At the LDA level, the (10-10) surface of 2H-SiC (P63mc) (10.6 Å film, hydrogen-capped) shows a computed band gap of 2.59 eV. In experiments on bulk SiC (2H, P63mc), the band gap is 3.33 eV (indirect, exciton gap). At the r2SCAN level, Al1 Ga1 O3 (R32) shows a computed band gap of 4.96 eV. Experimentally, Al1 Ga1 O3 (alloy, R-3c) has a band gap of 6.45 eV (film, XPS energy-loss onset). At the WC level, SiGe3 (P-4m2) shows a computed band gap of 0.17 eV. At the HSE06+D3(BJ) level, Li2 Nb1 O6 Ta1 (R3) shows a computed band gap of 5.06 eV. At the HSE06 level, Bi1 Li3 (0001) (P6₃/mmc) (8.5 Å film) shows a computed band gap of 1.42 eV. In the lab, bulk Bi1 Li3 (Fm-3m) shows a band gap of 0.7 eV (thermal gap). According to HSEsol, Na2SO4 (Cmcm) has a computed band gap of 6.92 eV. According to r²SCAN+rVV10, a two-dimensional (2D) nanosheet of S1 Sb4 Se3 Te2 (Cm) (1 layer) has a computed band gap of 0.96 eV. At the r2SCAN level, a sheet of CdCl2 (R-3m) (1 layer) shows a computed band gap of 4.68 eV. In experiments on bulk CdCl2 (R-3m), the band gap is 6.4 eV (single crystal, near-normal-incidence reflectance). According to BLYP, a (001) film of TiGeSi (about 9 Å thick (on the ordered crystal's own axes)) has a computed band gap of 0.00 eV. At the LAK level, a (010) slab of In1 N3 Sc1 Y1 (about 7 Å thick (on the ordered crystal's own axes), with Lu for the outermost Y) shows a computed band gap of 1.69 eV. According to PBE, Ti1 Zr1 (10-10) (P-3m1) (7.9 Å film) has a computed band gap of 0.00 eV. According to PBE, Ge1 Hf1 O6 Si1 (P2) has a computed band gap of 4.36 eV.